[r2SCANh] jeppeite (K2Ti6O13): theoretical band-gap energy = 4.21 eV [lab value: band gap = 3.5 eV (powder)]
[an optimally tuned hybrid with spin-orbit coupling] K3Ag3As2 (R-3m): theoretical band-gap energy = 1.77 eV
[HSE06 hybrid DFT] CaY2BeO5 (Pna21): theoretical band-gap energy = 5.76 eV
[HSE06 hybrid DFT] Pb7Bi4Se13 (C2/m): theoretical band-gap energy = 0.95 eV [lab value: band gap = 0.29 eV (monoclinic)]
[an optimally tuned hybrid] wurtzite BeO: theoretical band-gap energy = 11.39 eV [lab value: band gap = 10.4 eV]
[HSE06 hybrid DFT] alpha-Bi2Mo3O12: theoretical band-gap energy = 3.99 eV [lab value: band gap = 2.88 eV]
[r2SCAN0] yavapaiite-type BaGe(PO4)2: theoretical band-gap energy = 8.03 eV
[r2SCAN+rVV10] PdIn3Sn4 (I4/mmm): theoretical band-gap energy = 0.00 eV
[HSE06 hybrid DFT] PbZrO4 (P21212): theoretical band-gap energy = 2.67 eV
[HSE06 hybrid DFT] BaSrLaBiO6 (P-1): theoretical band-gap energy = 3.56 eV
[vdW-DF-cx] Bi2GeTe4 (R-3m): theoretical band-gap energy = 0.46 eV [lab value: band gap = 0.2 eV]
[HSE06 hybrid DFT] LiScSi2O6 (C2/c): theoretical band-gap energy = 7.10 eV
[HSE06 hybrid DFT] K2ThMo3O12 (C2/c): theoretical band-gap energy = 5.04 eV
[r2SCAN meta-GGA] BaY2NiO5 (Immm): theoretical band-gap energy = 2.17 eV [lab value: band gap = 2.3 eV (photoemission and inverse photoemission)]
[HSE06 hybrid DFT] ZnBeS2 (I-42d): theoretical band-gap energy = 4.14 eV
[HSE06 hybrid DFT] Y2ZrO5 (C2/c): theoretical band-gap energy = 4.87 eV
[DD-r2SCANH with spin-orbit coupling] CaTa2O6 (Pnma): theoretical band-gap energy = 5.97 eV [lab value: CaTa2O6 (phase not stated): band gap = 4.0 eV]
[HSE06 hybrid DFT] NaSb (P21/c): theoretical band-gap energy = 0.89 eV [lab value: band gap = 0.8 eV (monoclinic, approximate)]
[HSE06 hybrid DFT] Ag2CdSiSe4 (I-42m): theoretical band-gap energy = 1.36 eV
[HSE06 hybrid DFT] Al4C2SeS (P3m1): theoretical band-gap energy = 3.32 eV
[DD-RSH-CAM with spin-orbit coupling] Ca2TeS (R3m): theoretical band-gap energy = 3.78 eV
[HSE06 hybrid DFT] CaY4Si3O13 (P63): theoretical band-gap energy = 6.44 eV
[HSE06 hybrid DFT] CuSc2Se4 (Fd-3m): theoretical band-gap energy = 0.00 eV
[HSE06 hybrid DFT] rock-salt YN: theoretical band-gap energy = 1.08 eV [lab value: band gap = 1.5 eV]